1. MgLi2In (Fm-3m, #225): DFT (r2SCAN) cell volume per atom 18.6 Å³/atom
2. ceria (CeO2) (Fm-3m, #225), uniaxial strain ∥ [111]: +1%: LAK cell volume per atom 13.8 Å³/atom [lab value: unstrained CeO2 (Fm-3m): volume = 13.20 Å³/atom (diffraction)]
3. Ge2STe (R3m, #160), (0001) plane strained biaxially by +1.5%: DFT (LDA) cell volume per atom 22.6 Å³/atom
4. Au2S (Pn-3m, #224): DFT-PBEsol (remark: doubtful) cell volume per atom 23.9 Å³/atom [lab value: volume = 21.09 Å³/atom (diffraction)]
5. GaAl2N3 (P3m1, #156), (0001) plane strained biaxially by -3%: rSCAN cell volume per atom 10.2 Å³/atom
6. SnSi3 (R3m, #160): TPSS cell volume per atom 23.8 Å³/atom
7. rock-salt CdS (Fm-3m, #225): PBE+D3 cell volume per atom 20.2 Å³/atom [lab value: CdS (F-43m): volume = 24.81 Å³/atom (diffraction)]
8. GaAl2BN4 (I-42m, #121): PET-MAD-S 1.6+D3(BJ) (machine-learned potential) cell volume per atom 9.2 Å³/atom
9. ω-Ti, uniaxial strain ∥ [1-100]: -1%: GFN1-xTB (tight binding) cell volume per atom 18.2 Å³/atom [lab value: unstrained Ti (P63/mmc): volume = 17.64 Å³/atom (diffraction)]
10. stumpflite (PtSb): optB88-vdW cell volume per atom 21.7 Å³/atom [lab value: volume = 20.20 Å³/atom (diffraction)]
11. rock-salt YSe (Fm-3m, #225): DFT-PBEsol cell volume per atom 23.0 Å³/atom [lab value: volume = 23.76 Å³/atom (diffraction)]
12. wurtzite CdSe: DFT (LDA) cell volume per atom 27.0 Å³/atom [lab value: volume = 28.05 Å³/atom (diffraction)]